At the DFT (r2SCAN) level, C11H10N4O3 (P-1, No. 2) shows an electronic band gap at the r2SCAN level without SOC of 2.60 eV.
At the DFT (r2SCAN) level, Cs2Pb(OH)6 (R-3, No. 148) shows an electronic band gap at the r2SCAN level without SOC of 2.86 eV.
At the DFT (r2SCAN) level, MgSe2 (P6_3/mmc, No. 194) shows an electronic band gap at the r2SCAN level without SOC of 0.24 eV.
According to DFT (r2SCAN), CeCdV2O8 (I-4m2) has an electronic band gap at the r2SCAN level without SOC of 1.97 eV.
According to DFT (r2SCAN), C8H7BrO4 (P2_1/c, No. 14) has an electronic band gap at the r2SCAN level without SOC of 2.23 eV.
At the DFT (r2SCAN) level, Na3AuTe2 (R-3c, No. 167) shows an electronic band gap at the r2SCAN level without SOC of 2.39 eV.
At the DFT (r2SCAN) level, La4Ge3S12 (R3c, No. 161) shows an electronic band gap at the r2SCAN level without SOC of 2.35 eV.
At the DFT (r2SCAN) level, NaBaSbS3 (P21/c) shows an electronic band gap at the r2SCAN level without SOC of 2.31 eV.
At the DFT (r2SCAN) level, Al2GeTe4 (I-4, No. 82) shows an electronic band gap at the r2SCAN level without SOC of 0.62 eV.
According to DFT (r2SCAN), K4TiS4 (P4_2/nmc, No. 137) has an electronic band gap at the r2SCAN level without SOC of 2.91 eV.
At the DFT (r2SCAN) level, La2O(CN2)2 (C2/c, No. 15) shows an electronic band gap at the r2SCAN level without SOC of 3.70 eV.
Experimentally, NaAsSe2 (Pc) has a band gap of 1.87 eV (gamma, monoclinic Pc, powder, 300 K, diffuse reflectance). At the DFT (r2SCAN) level, γ-NaAsSe2 (Pc, No. 7) shows an electronic band gap at the r2SCAN level without SOC of 1.37 eV.
According to DFT (r2SCAN), Pb6SeS5 (C2/m, No. 12) has an electronic band gap at the r2SCAN level without SOC of 0.62 eV.
According to DFT (r2SCAN), LiGaSi2O6 (P21/c) has an electronic band gap at the r2SCAN level without SOC of 5.43 eV.
At the DFT (r2SCAN) level, K5SnAs3 (P21/c) shows an electronic band gap at the r2SCAN level without SOC of 1.06 eV.
At the DFT (r2SCAN) level, Cs2SrBr2Cl2 (I4/mmm) shows an electronic band gap at the r2SCAN level without SOC of 5.25 eV.
At the DFT (r2SCAN) level, C16H18OS (P-1, No. 2) shows an electronic band gap at the r2SCAN level without SOC of 3.95 eV.
Measurements on LiTaO3 (R3c) find a band gap of 4.7 eV. At the DFT (r2SCAN) level, LiTaO3 (Cmcm, No. 63) shows an electronic band gap at the r2SCAN level without SOC of 3.18 eV.
According to DFT (r2SCAN), Y2(CO3)2(C2O4)·2H2O (Cmcm) has an electronic band gap at the r2SCAN level without SOC of 4.05 eV.
At the DFT (r2SCAN) level, antiperovskite Ca3PbO (Pm-3m) shows an electronic band gap at the r2SCAN level without SOC of 0.19 eV.
According to DFT (r2SCAN), CsRb2Pb2Br7 (C2/m) has an electronic band gap at the r2SCAN level without SOC of 2.35 eV.
According to DFT (r2SCAN), K8Bi2Te (Immm) has an electronic band gap at the r2SCAN level without SOC of 0.70 eV.
According to DFT (r2SCAN), Ca3SnH2 (Cmcm, No. 63) has an electronic band gap at the r2SCAN level without SOC of 0.39 eV.
At the DFT (r2SCAN) level, fransoletite (Ca3Be2(HPO4)2(PO4)2·4H2O) shows an electronic band gap at the r2SCAN level without SOC of 6.06 eV.